DFT results

Within PBE, rhombohedral TaLi₂SbO₆ in R3̄ is found to have a Debye temperature Θ_D from the average sound velocity of 601.6 K. The (001) surface of orthorhombic-I HfO2 in Pbca (5.0 Å film) was studied in SevenNet-0 (machine-learned potential), where its surface formation energy equals 1.3 J/m^2. triclinic SnPbGe₂Bi₄Te₁₀ in P1 was studied in PBEsol, where its volume per atom equals 33 Å^3/atom. A neutral O interstitial in B6As in R-3m (56-atom cell) was studied in HSE06@PBE, where its calculated largest eigenvalue gap in the neighborhood of the Fermi level equals 3.337 eV and its calculated energy gap between occupied and unoccupied states equals 3.337 eV. Experiment gives undoped B6As (R-3m) a band gap of 3.47 eV (0 K, photoluminescence at 8-294 K).